{"compound": "K6MnTe4", "space_group": "P63mc", "experiment": "a = 10.911, c = 8.387 Å (diffraction)", "method": "DFT (r2SCAN)", "unit-cell edge length a [Å]": 10.98, "cell length c [Å]": 8.386}
{"compound": "MgCdSSe (112̄0) surface", "space_group": "P3m1", "system": "6.3 Å film", "method": "hybrid DFT (HSE06)", "electron affinity χ [eV]": 3.4}